With r²SCAN, we obtain for TiSiC2 (P3m1) a V/N of 12 Å³ per atom. Calculations on Ti4CrN5 (No. 87) with GGA-PBEsol yield a V/N of 9 Å³ per atom. With GGA-PBEsol, we obtain for C15b MgCu4Sn (at 16 GPa) a V/N of 13 Å³ per atom. Calculations on VW4Si10 (No. 139) (at 8 GPa) with PET-OMat-S (machine-learned potential) yield a V/N of 13 Å³ per atom. With rev-vdW-DF2, we obtain for Sn5MgO6 (No. 99) ((001) in-plane biaxial strain of +1.5%) a V/N of 18 Å³ per atom. With GGA-PBE, we obtain for C (No. 227) ([001] axis strained uniaxially by +3%) a V/N of 6 Å³ per atom. Experiment gives unstrained C (Fd-3m) a volume of 5.67 Å³/atom (293 K, diffraction). With EAM (force field), we obtain for CuNi (No. 187) a V/N of 12 Å³ per atom. With PET-OMat-S (machine-learned potential), we obtain for LaNi2SnGe (No. 107) a V/N of 19 Å³ per atom.